| Crystal | Space group | System | experimental value | Method | Remark | Result |
|---|---|---|---|---|---|---|
| trigonal HfVTiO$_{6}$ | P3m1 | 5 GPa | - | DFT (PBEsol) | - | net moment 0.11 μB per atom |
| trigonal GaAlN$_{2}$ | P3m1 | - | - | GW (G0W0 from PBEsol) | - | theoretical smallest direct gap 3.728 eV |
| rhombohedral CuTiS$_{2}$ | R-3m | in the CuCrS$_{2}$ lattice | - | DFT (PBEsol) | - | density of states within about 0.4 eV of the Fermi level 0.537 states/eV per atom |
| orthorhombic GaAlAsSb | Pmm2 | -1.5% strain applied along the [100] axis | - | DFT (PBEsol) | - | energy relative to the unstrained cell 1.741 meV/atom; uniaxial stress, positive in tension -1.432 GPa |
| cubic titanium orthosilicate | F-43m | - | - | LAK | - | mean electron mass 3.97 electron masses |
| MgZn2S2Te | Imm2 | - | - | PBEsol+D3 | - | hole mass (harmonic mean over directions) 0.570 m_e |
| tetragonal CaLaScO$_{4}$ | I4mm | - | - | SevenNet-l3i5 (machine-learned potential) | - | lowest optical phonon at the zone centre (negative if imaginary) -194.6 cm⁻¹ |
| tetragonal Sr$_{2}$ZrNbO$_{6}$ | P4/mmm | - | - | DFT (PBE) | - | density of states within about 0.2 eV of the Fermi level 0.219 states/eV per atom |
| K2Te | Fm-3m | - | - | DFT (PBE) | - | shear modulus (Hill average) 6.75 GPa; Young's modulus (Hill average) 17.22 GPa; elastic constant C11 22.41 GPa; elastic constant C12 7.95 GPa; elastic constant C44 6.45 GPa |
| tetragonal IrCoAl$_{2}$ | P4/mmm | +3.6% strain applied along the [001] axis | - | DFT (PBE) | - | net moment 0.08 μB per atom |
| Ta4Ge3 | R3m | - | - | DFT (r2SCAN) | doubtful: it includes the strain energy of another functional's geometry | energy of formation 0.13 eV per atom |
| rhombohedral yttrium orthoaluminate | R-3c | - | - | DFT (PBEsol) | doubtful | energy relative to the Pm-3m structure -102.4 meV/atom |
| orthorhombic TiTa$_{2}$NbC$_{4}$ | Cmmm | +0.8% equibiaxial strain in (001) | - | DFT (LDA) | - | density of states within about 0.2 eV of the Fermi level 0.324 states/eV per atom; energy relative to the unstrained cell 2.804 meV/atom; mean in-plane stress, positive in tension 5.449 GPa |
| tetragonal HZO | P-4m2 | -1.5% strain applied along the [001] axis | - | PET-OMAD-S (machine-learned potential) | - | lowest optical phonon at the zone centre (negative if imaginary) 109.1 cm⁻¹ |
| Pb2Pd3Ge | R-3m | - | - | SevenNet-0 (machine-learned potential) | - | bulk modulus 87 GPa |
| bcc barium metal | - | - | volume = 62.50 Å³/atom (5 K, diffraction) | DFT (LDA) | - | volume 50.0 Å³ per atom |
| LiMgSn | P63/mmc | - | - | LDA (VWN) | - | density of states within about 0.2 eV of the Fermi level 0.387 states/eV per atom |
| wurtzite GaP | P63mc | +1.5% biaxial strain in the (0001) plane, other dimensions held | GaP (F-43m): electron mass = 0.25 m_e (n-type, cyclotron mass, B along [100], pulsed-field cyclotron resonance) | DFT (LDA) | - | mean electron mass 0.17 electron masses |
| cubic Rb$_{4}$SeS$_{4}$ | P-43m | - | - | HSE06@PBE | - | theoretical band gap 1.87 eV |
| cubic CsO$_{4}$Cl | - | +3.6% equibiaxial strain in (111) | - | GW (G0W0 from PBE) | - | theoretical smallest direct gap 8.432 eV |
| cubic LiCoSc$_{2}$ | Fm-3m | - | - | DFT (r2SCAN) | doubtful: differences from other cells or methods may come from unequal k-meshes, smearings or other settings; without LO-TO splitting | top optical phonon 421 cm⁻¹ |
| BeZnSnGeP4 | I-4 | - | - | DFT (LDA) | - | mean electron mass 0.42 electron masses |
| InScAsI | P-6m2 | at 1 GPa | - | rev-vdW-DF2 | - | volume 30.1 Å³ per atom |
| NaLiSe | F-43m | -1.5% biaxial strain in the (001) plane | - | DFT (PBE) | - | volume 22.3 Å³ per atom |
| monoclinic AgAuNi$_{4}$Sn$_{4}$ | Pm | -2.4% strain applied along the [010] axis | - | DFT (LDA) | - | longest distance from Ni to its first shell of neighbours 2.862 Å; mean transverse strain 0.908 % |
| orthorhombic TaNb$_{3}$Bi$_{4}$ | Pmm2 | - | - | DFT (PBE) | - | energy of formation 0.36 eV per atom |
| orthorhombic Pb$_{2}$PdO$_{3}$ | Immm | - | - | DFT (PBE) | - | density of states within about 0.2 eV of the Fermi level 0.152 states/eV per atom |
| orthorhombic potassium arsenite | Pbcm | - | - | DFT (PBEsol) | - | longest distance from As to its first shell of neighbours 1.863 Å |
| trigonal In$_{2}$Ga$_{3}$BN$_{6}$ | P3m1 | - | - | RPBE | - | hole mass (harmonic mean over directions) 0.424 m_e |
| Bi3Sb3Se4S2 | P3m1 | at 4.5 GPa | - | r2SCAN+D3(BJ) | - | lattice constant a 4.027 Å; lattice constant c 21.80 Å; density 7.443 g/cm³; mean distance to the nearest neighbour 2.803 Å; shortest distance from Se to its first shell of neighbours 2.785 Å; longest distance from Se to its first shell of neighbours 3.020 Å |
| monoclinic NaHgAsS$_{3}$ | Cc | - | - | PET-MAD-S 1.6 (machine-learned potential) | - | volume 23.7 Å³ per atom |
| tetragonal Ag$_{6}$PbO$_{5}$ | I4mm | in the Na$_{6}$PbO$_{5}$ lattice | - | WC | doubtful | density of states within about 0.4 eV of the Fermi level 0.249 states/eV per atom |